DFT results

With r²SCAN+rVV10, we obtain for CuSr2LiH6 (Fm-3m, no. 225) a highest vibration at Γ, without the longitudinal shift of 1272 cm⁻¹, a frequency of the strongest infrared line of 558 cm⁻¹, a share of the strongest infrared line in the strength of all of 87 %, a strength of the strongest infrared line of 17504 km/mol per formula unit and a strength per volume of all the infrared lines of 188.51 km/mol per Å³.
With r2SCAN meta-GGA, we obtain for PdSr2C3 (P4/mmm, no. 123) a highest vibration at Γ, without the longitudinal shift of 1652 cm⁻¹ and a lowest optical vibration of -62 cm⁻¹.
With r2SCAN meta-GGA, we obtain for K3Na3(NO2)Br5 (Cm) a highest vibration at Γ, without the longitudinal shift of 1355 cm⁻¹, a frequency of the strongest infrared line of 1282 cm⁻¹, a share of the strongest infrared line in the strength of all of 49 %, a strength of the strongest infrared line of 1072 km/mol per formula unit and a strength per volume of all the infrared lines of 5.85 km/mol per Å³.
Calculations on rhombohedral lanthanum aluminium oxide with r²SCAN+rVV10 yield a highest vibration at Γ, without the longitudinal shift of 777 cm⁻¹, a strongest Raman line between 120 and 400 cm⁻¹ of 143 cm⁻¹, a scattering efficiency of the strongest Raman line between 120 and 400 cm⁻¹ of 126.8 10⁻⁹ per cm and steradian, a scattering efficiency of all the Raman lines between 120 and 400 cm⁻¹, longitudinal ones aside of 132.3 10⁻⁹ per cm and steradian and a share of the strongest Raman line between 120 and 400 cm⁻¹ in the spectrum's area of 93 %.
Calculations on CsRbO2C2N2 (Pma2, no. 28) with r2SCAN meta-GGA yield a highest vibration at Γ, without the longitudinal shift of 2207 cm⁻¹, a scattering efficiency of the strongest Raman line between 120 and 400 cm⁻¹ of 67.6 10⁻⁹ per cm and steradian, a scattering efficiency of all the Raman lines between 120 and 400 cm⁻¹, longitudinal ones aside of 210.0 10⁻⁹ per cm and steradian and a share of the strongest Raman line between 120 and 400 cm⁻¹ in the spectrum's area of 15 %.
With r²SCAN+rVV10, we obtain for LiLa2O2(PO4) (P2/c) a highest vibration at Γ, without the longitudinal shift of 1134 cm⁻¹, a strongest Raman line between 120 and 400 cm⁻¹ of 309 cm⁻¹, a scattering efficiency of the strongest Raman line between 120 and 400 cm⁻¹ of 102.1 10⁻⁹ per cm and steradian, a scattering efficiency of all the Raman lines between 120 and 400 cm⁻¹, longitudinal ones aside of 146.8 10⁻⁹ per cm and steradian and a share of the strongest Raman line between 120 and 400 cm⁻¹ in the spectrum's area of 27 %.
Measurements on CsLiMoO4 (F-43m) find a highest zone-centre phonon of 925 cm⁻¹ (single crystal, stimulated Raman scattering). With r²SCAN+rVV10, we obtain for caesium lithium molybdate (CsLiMoO4) (I-4, no. 82) a highest vibration at Γ, without the longitudinal shift of 945 cm⁻¹, a strongest Raman line between 120 and 400 cm⁻¹ of 310 cm⁻¹, a scattering efficiency of the strongest Raman line between 120 and 400 cm⁻¹ of 75.6 10⁻⁹ per cm and steradian, a scattering efficiency of all the Raman lines between 120 and 400 cm⁻¹, longitudinal ones aside of 155.2 10⁻⁹ per cm and steradian and a share of the strongest Raman line between 120 and 400 cm⁻¹ in the spectrum's area of 26 %.
With r2SCAN meta-GGA, we obtain for AlZnCl4 (P-3, no. 147) a highest vibration at Γ, without the longitudinal shift of 548 cm⁻¹, a strongest Raman line between 120 and 400 cm⁻¹ of 198 cm⁻¹, a scattering efficiency of the strongest Raman line between 120 and 400 cm⁻¹ of 67.0 10⁻⁹ per cm and steradian, a scattering efficiency of all the Raman lines between 120 and 400 cm⁻¹, longitudinal ones aside of 128.7 10⁻⁹ per cm and steradian and a share of the strongest Raman line between 120 and 400 cm⁻¹ in the spectrum's area of 20 %.
With r²SCAN+rVV10, we obtain for CH5B5 (P-1, no. 2) a highest vibration at Γ, without the longitudinal shift of 2740 cm⁻¹, a strongest Raman line between 700 and 1400 cm⁻¹ of 727 cm⁻¹, a scattering efficiency of the strongest Raman line between 700 and 1400 cm⁻¹ of 156.2 10⁻⁹ per cm and steradian, a scattering efficiency of all the Raman lines between 700 and 1400 cm⁻¹, longitudinal ones aside of 473.2 10⁻⁹ per cm and steradian and a share of the strongest Raman line between 700 and 1400 cm⁻¹ in the spectrum's area of 15 %.
Calculations on In2MgBr4 (Fd-3m, no. 227) with r2SCAN meta-GGA yield a highest vibration at Γ, without the longitudinal shift of 278 cm⁻¹, a frequency of the strongest infrared line of 268 cm⁻¹, a share of the strongest infrared line in the strength of all of 66 %, a strength of the strongest infrared line of 747 km/mol per formula unit and a strength per volume of all the infrared lines of 4.47 km/mol per Å³.
Experimentally, SrS2 (C2/c) has a highest zone-centre phonon of 474 cm⁻¹ (nanostructure, Raman). Calculations on strontium disulfide (SrS2) (I4/mcm, no. 140) with r²SCAN+D3 yield a highest vibration at Γ, without the longitudinal shift of 491 cm⁻¹, a frequency of the strongest Raman line of 478 cm⁻¹, a scattering efficiency of the strongest Raman line above 50 cm⁻¹ of 1135.3 10⁻⁹ per cm and steradian, a share of the strongest Raman line in the area of all above 50 cm⁻¹, longitudinal ones aside of 64 % and a scattering efficiency of all the Raman lines above 50 cm⁻¹, longitudinal ones aside of 1777.7 10⁻⁹ per cm and steradian.
Calculations on Al2V5H3 (R-3m, no. 166) with r2SCAN meta-GGA yield a highest vibration at Γ, without the longitudinal shift of 1043 cm⁻¹, a lowest optical vibration of 43 cm⁻¹ and a frequency of H in step with its own copies of 1015 cm⁻¹.
Calculations on TiO5Se (Pnma, no. 62) (window: 700 1400) with r²SCAN+rVV10 yield a highest vibration at Γ, without the longitudinal shift of 1005 cm⁻¹.
Calculations on Ni2CaB2N (I4/mmm, no. 139) with r2SCAN meta-GGA yield a highest vibration at Γ, without the longitudinal shift of 1219 cm⁻¹, a lowest optical vibration of 195 cm⁻¹ and a root-mean-square frequency of the vibrations of 484 cm⁻¹.
Calculations on barium zirconium borate (BaZr(BO3)2) (R-3, no. 148) with r2SCAN meta-GGA yield a highest vibration at Γ, without the longitudinal shift of 1254 cm⁻¹, a strongest Raman line between 700 and 1400 cm⁻¹ of 1254 cm⁻¹, a scattering efficiency of the strongest Raman line between 700 and 1400 cm⁻¹ of 62.8 10⁻⁹ per cm and steradian, a scattering efficiency of all the Raman lines between 700 and 1400 cm⁻¹, longitudinal ones aside of 64.3 10⁻⁹ per cm and steradian and a share of the strongest Raman line between 700 and 1400 cm⁻¹ in the spectrum's area of 26 %.
Calculations on SiNI (Pca2_1, no. 29) with r²SCAN+rVV10 yield a highest vibration at Γ, without the longitudinal shift of 929 cm⁻¹, a strongest Raman line between 120 and 400 cm⁻¹ of 141 cm⁻¹, a scattering efficiency of the strongest Raman line between 120 and 400 cm⁻¹ of 976.9 10⁻⁹ per cm and steradian, a scattering efficiency of all the Raman lines between 120 and 400 cm⁻¹, longitudinal ones aside of 1079.9 10⁻⁹ per cm and steradian and a share of the strongest Raman line between 120 and 400 cm⁻¹ in the spectrum's area of 77 %.